Computed values

With HSE06, we obtain for cubic Eu2Pa2O7 in Fd-3m a calculated band gap of 0.00 eV.
Calculations on Na2InGaTe4 in I-42m with r2SCAN+rVV10 yield a calculated band gap of 0.73 eV.
Calculations on triclinic KS6 in P1 with HSE06 yield a calculated band gap of 2.13 eV.
With r2SCANh, we obtain for cubic Mg15BeS16 in I-43m a calculated band gap of 4.77 eV.
Calculations on orthorhombic LuCuS2 in Pnma with HSE06 yield a calculated band gap of 2.79 eV.
With DD-r2SCANH with spin-orbit coupling, we obtain for monoclinic LaTaO4 in P21 a calculated band gap of 5.60 eV.
Calculations on Bi3AlO6 in P21 with r2SCANh yield a calculated band gap of 3.80 eV.
With HSE06, we obtain for cubic Os2TiGe in Fm-3m a calculated band gap of 0.59 eV.
With r2SCANh, we obtain for NaBiNiTeO6 in P21 a calculated band gap of 3.78 eV.
With HSE06, we obtain for trigonal Na3Ge5SbO14 in P321 a calculated band gap of 3.97 eV.
Calculations on rhombohedral Mg2RuZn3 in R-3m with r2SCAN yield a calculated band gap of 0.00 eV.
Calculations on tetragonal SnPBr in P41 with PBEsol yield a calculated band gap of 0.62 eV.
Calculations on triclinic NiTi7V7O24(PO4) in P1 with r2SCAN+U yield a calculated band gap of 1.26 eV.
With r2SCAN+rVV10, we obtain for orthorhombic CsK3Mg4F12 in Cmcm a calculated band gap of 7.04 eV.
Calculations on monoclinic Mo4N5 in C2/m with r2SCAN yield a calculated band gap of 0.00 eV.
Calculations on triclinic Zn7Ge(SH)8Cl8 in P1 with HSE06 yield a calculated band gap of 4.21 eV.
Calculations on rhombohedral Cs2La2GeTe2 in R-3m with vdW-DF-cx yield a calculated band gap of 0.00 eV.
With HSE06, we obtain for tetragonal SnSi9 in I-4 a calculated band gap of 1.11 eV.
Calculations on orthorhombic SrAg2Sn2Cl8 in Pnn2 with r2SCAN+rVV10 yield a calculated band gap of 3.11 eV.
With HSE06, we obtain for SnTa2O6 in P21/m a calculated band gap of 3.59 eV.
Calculations on monoclinic SnF2·H2O in Cm with HSE06 yield a calculated band gap of 3.95 eV.
With HSE06, we obtain for zinc blende BSb a calculated band gap of 1.24 eV.
Calculations on Ir15Ga16 in R-3m with r2SCAN yield a calculated band gap of 0.00 eV.
With DD-r2SCANH with spin-orbit coupling, we obtain for monoclinic Cu2SiS3 a calculated band gap of 2.55 eV. Experiment gives it a band gap of 2.56 eV (powder).